At the r²SCAN level, Ba2In2O5 (I-42m, No. 121) shows a cell volume per atom of 17 Å3/atom. Experiment gives Ba2In2O5 (Ima2) a volume of 16.97 Å³/atom (diffraction).
According to r²SCAN, Sr2SiO4 (I4/mmm, No. 139) has a cell volume per atom of 12 Å3/atom.